DFT results

Compound; Space group; System; Method; Remark; Result; experimental value
In3GaS4; P3m1; Sn substituting for In (site 3 of 3), 1 in 12; r2SCAN+rVV10; -; "calculated max. energy gap near E_F 0.789 eV; calculated occupied-unoccupied gap 0.000 eV"; -
ordered AlP0.6As0.4; Cm, #8; point defect V_P[0] (site 3 of 3), 30 atoms per supercell; PBEsol; -; "calculated max. energy gap near E_F 0.499 eV; calculated occupied-unoccupied gap 0.000 eV"; -
aluminum arsenide (AlAs); -; -; PBE+D3(BJ); -; "calculated max. energy gap near E_F 1.443 eV; calculated occupied-unoccupied gap 1.443 eV"; band gap = 2.16 eV
tetragonal lead(II) oxide; -; point defect V_Pb[0], biaxially strained by -1.5% in the (001) plane, cell of 32 atoms; rev-vdW-DF2; -; "calculated max. energy gap near E_F 1.451 eV; calculated occupied-unoccupied gap 0.000 eV"; undoped PbO (tetragonal, P4/nmm): band gap = 1.9 eV (indirect)
Cd2MnS3; P3m1; -; r²SCAN; not the ground state; "calculated max. energy gap near E_F 0.830 eV; calculated occupied-unoccupied gap 0.830 eV"; -
4H-silicon carbide; -; point defect C_Si[0] (site 1 of 2), 32 atoms per supercell; HSE06; -; "calculated max. energy gap near E_F 2.982 eV; calculated occupied-unoccupied gap 2.982 eV"; undoped SiC (4H, P63mc): band gap = 3.23 eV (300 K)
ordered KBr0.5Cl0.5; P4/mmm, #123; point defect Cl_Br[0], 32 atoms per supercell; PW91; -; "calculated max. energy gap near E_F 4.246 eV; calculated occupied-unoccupied gap 4.246 eV"; -
ordered Cs0.5Rb0.5H; R-3m, #166; -; r²SCAN; -; "calculated max. energy gap near E_F 2.785 eV; calculated occupied-unoccupied gap 2.785 eV"; -
Al5GaN6; Cm, #8; -; PBE; -; "calculated max. energy gap near E_F 3.578 eV; calculated occupied-unoccupied gap 3.578 eV"; -
Ga5AlN6; Cm; -; PBE0@PBE; -; "calculated max. energy gap near E_F 4.026 eV; calculated occupied-unoccupied gap 4.026 eV"; -
Br4Cu2Hg; I-42m, #121; point defect Bi_Hg, 1 out of 5; LDA; doubtful: it relaxed to a cell whose proportions differ from the given one's by over 8%; "calculated max. energy gap near E_F 0.346 eV; calculated occupied-unoccupied gap 0.000 eV"; -
ordered Hf0.25Zr0.75O2; I-42m, #121; -; HSE06; -; "calculated max. energy gap near E_F 5.796 eV; calculated occupied-unoccupied gap 5.796 eV"; -
AsB12P; R3m, #160; -; r²SCAN; -; "calculated max. energy gap near E_F 2.764 eV; calculated occupied-unoccupied gap 2.764 eV"; -
GeN4Si2; Pm, #6; point defect V_N[0] (site 4 of 8), 28 atoms per supercell; PBEsol; doubtful; calculated max. energy gap near E_F 1.309 eV; -
Al3Ga3N4P2; Cm, #8; point defect Sb_P (next to 3 Al and 1 Ga), 1 out of 6; HSE06@PBE; -; "calculated max. energy gap near E_F 2.564 eV; calculated occupied-unoccupied gap 2.564 eV"; -
Al2AsIn3Sb4; Cm, #8; point defect Pb_In (site 2 of 3), 1 out of 9; LAK; -; "calculated max. energy gap near E_F 0.286 eV; calculated occupied-unoccupied gap 0.000 eV"; -